Computed values

Ca3SiGe5 (No. 146), -0.8% (0001) biaxial strain; PET-MAD-S 1.6 (machine-learned potential); strain energy: 1.195 meV/atom; mean in-plane stress σ∥ (positive = tensile): -1.069 GPa
GeTiO3 (Pm-3m); WC; wavenumber of the lowest-lying optical phonon at the Brillouin zone centre (negative if imaginary): -238.9 cm⁻¹
wurtzite CdSe (No. 186), uniaxial strain ε = +3% along [0001]; PBE+D3; wavenumber of the lowest-lying optical phonon at the Brillouin zone centre (negative if imaginary): 27.22 cm⁻¹
Au2SO4 (No. 70); SevenNet-0+D3(BJ) (machine-learned potential); formation energy from the elements: -0.66 eV/atom
Al3B5As8 (Cm), +2% biaxial strain in the (010) plane; PET-MAD-S 1.6 (machine-learned potential); V/N: 17.9 Å^3/atom
LaBiIn2O6 (R32); DFT (PBEsol); hole conductivity effective mass (directional harmonic mean): 1.889 m_0
ZnB4In (No. 47); SevenNet-0 (machine-learned potential) (remark: doubtful: it relaxed to a cell whose proportions differ from the given one's by over 8%); formation energy from the elements: 0.39 eV/atom
CsBa (No. 12), uniaxial strain ε = +1% along [010]; DFT (PBEsol); length of lattice vector a: 9.401 angstrom; b: 28.65 angstrom; c-axis length: 4.569 angstrom; crystallographic density Dx: 2.917 g/cm3; average distance from each atom to its closest neighbor: 4.480 angstrom; d_min(Cs–first shell): 4.390 angstrom
MoSi3C4 (No. 156); PET-OMAD-S (machine-learned potential); V/N: 10.9 Å^3/atom
Fe2PtPd (No. 47); EAM (force field); compression modulus: 187 GPa
Ruddlesden–Popper Li2SrTa2O7 (No. 139), lattice fixed to that of Li2CaTa2O7; r2SCAN meta-GGA; average distance from each atom to its closest neighbor: 2.028 angstrom; average Sr-site bond length (12 nearest neighbors): 2.751 angstrom
NiGa2S4 (No. 12); DFT-LDA; largest local spin magnetic moment μ_spin: 0.831 Bohr magnetons
SnPtSe4 (No. 156), lattice fixed to that of SnPtS4; TPSS; electronic density of states near the Fermi level (within about 0.2 eV): 0.101 states/eV per atom
Ni (No. 225); PW91; electronic density of states near the Fermi level (within about 0.2 eV): 1.666 states/eV per atom; mean magnitude of the group velocity on the Fermi surface: 2.847 10⁵ m/s; spin polarisation near the Fermi level: -79.30 %; largest local spin magnetic moment μ_spin: 0.696 Bohr magnetons; Drude plasma energy ħω_p averaged over directions: 7.048 eV; ⟨ρλ⟩ (orientational average): 4.182 10⁻¹⁶ Ω m²; vs lab value: ordered moment = 0.62 μB (for Ni, neutron scattering), plasma energy = 4.88 eV (Drude fit by eye to infrared optical constants); Ni (Fm-3m): product of resistivity and mean free path = 18.3 10⁻¹⁶ Ω m² (film, 295 K, by Fuchs' model, Fuchs-Sondheimer fit of resistivity against thickness)
RhIn3 (No. 136); DFT (PBEsol); theoretical energy gap: 0.00 eV
Rb2Pd3S4 (No. 70); DFT (PBE); formation energy from the elements: -0.74 eV/atom
Cs6Se2ICl (P-6m2); DFT (PBE); V/N: 58.5 Å^3/atom
Ba2SrZr2SnO9 (No. 156); GLLB-SC; theoretical energy gap: 7.01 eV
CoCl2, isolated sheet, uniaxial strain of +2% in the sheet plane, transverse to the shortest primitive vector, no Poisson relaxation; PBE+U; largest local spin magnetic moment μ_spin: 2.683 Bohr magnetons; strain energy: 1.413 meV/atom; uniaxial stress (tension positive): 0.775 N/m
Rh6GeSi (No. 123); DFT (PBE); formation energy from the elements: -0.27 eV/atom
V5B2Si T2 phase; DFT (PBEsol); electronic density of states near the Fermi level (within about 0.4 eV): 0.475 states/eV per atom
CoNi3Si8 (No. 12), sheared by +2.4% between the [010] and [100] axes; GFN1-xTB (tight binding); strain energy: -6.681 meV/atom; shearing stress (τ): 0.116 GPa
rock-salt AgBr (No. 225); DFT (PBEsol); length of lattice vector a: 5.669 angstrom; crystallographic density Dx: 6.847 g/cm3; average distance from each atom to its closest neighbor: 2.834 angstrom; vs lab value: a = 5.77 Å (fcc), density = 6.44 g/cm³ (cubic)
YScV2O6 (No. 164), spin-polarized, FM; DFT (PBE); electronic density of states near the Fermi level (within about 0.2 eV): 0.319 states/eV per atom; spin polarisation near the Fermi level: 50.48 %; largest local spin magnetic moment μ_spin: 1.484 Bohr magnetons